| Compound | Symmetry | Case | Method | Remark | Result | measured |
|---|---|---|---|---|---|---|
| geversite (PtSb2) | - | (001) face, 6.5 Å thick film | DFT-r2SCAN | doubtful: it includes the strain energy of another functional's geometry | surface energy 0.81 J/m2 | - |
| Ag2 Ba1 O2 | #141 | neutral Ba vacancy (VBa), simulation box of 30 atoms | DFT-r2SCAN | - | largest shift of a host atom 0.477 Å | - |
| In1 O7 Sc1 Si2 | #5 | - | DFT-PBEsol | - | mean electron effective mass 0.52 m_e | - |
| Al1 Ga2 In1 O6 | #146 | - | MACE-MPA-0 (machine-learned potential) | - | volume 10.4 Å³/atom | - |
| Br9 Cs3 Pb1 Sn2 | #164 | - | vdW-DF-C09 | - | volume 38.2 Å³/atom | - |
| Cl3 P3 Sb4 | #6 | - | DFT-r2SCAN | doubtful: it includes the strain energy of another functional's geometry | formation energy -0.18 eV/atom | - |
| Hf1 N3 Ti2 | #164 | neutral interstitial B atom (B_i), 24-atom cell, μi = μi(pure element) | PET-OMAD-S (machine-learned potential) | - | formation energy 4.93 eV | - |
| Ruddlesden–Popper LiLaTiO4 | - | (100) face, 9.4 Å thick film | DFT-PBE | - | mean distance to the nearest neighbour 2.022 Å; distance between the film's outermost nuclei 8.149 Å; shortest distance between two atoms 1.766 Å | - |
| hP12-WB2 | P63/mmc | neutral W vacancy, 48-atom cell | DFT-PBEsol | - | density of states within about 0.4 eV of the Fermi level 0.266 states/eV per atom | - |
| ordered TiGa0.5Al0.5 | #47 | - | PET-OMat-S (machine-learned potential) | - | formation energy -0.44 eV/atom | - |
| ordered W0.5Mo0.5N | #194 | - | AM05 | - | density of states within about 0.4 eV of the Fermi level 0.418 states/eV per atom | - |
| B20 CoSi | #198 | neutral interstitial H atom (H_i), simulation box of 32 atoms | DFT (LDA) | - | calculated gap between filled and empty levels 0.000 eV | - |
| Ge1 O2 Pb1 | #7 | two-dimensional crystal, 1L | DFT (LDA) | - | formation energy -1.27 eV/atom | - |
| AlN | Fm-3m | (110) surface, 7.2 Å film | DFT-PBE | - | calculated band gap 0.71 eV | bulk AlN (phase not stated): band gap = 6.2 eV (298 K, second group's measurement, ±0.1 eV, optical absorption) |
| Ta2O5 | Pmmn | (010) surface, 19.7 Å film | DFT (LDA) | - | calculated smallest direct gap 1.902 eV | bulk Ta2O5 (Amm2): band gap = 4.0 eV (powder, diffuse reflectance) |
| zincblende Si0.5Sn0.5 | - | neutral interstitial Li atom (Li_i), simulation box of 32 atoms | DFT-PBEsol | - | calculated widest gap near the Fermi level 0.451 eV; calculated gap between filled and empty levels 0.000 eV | - |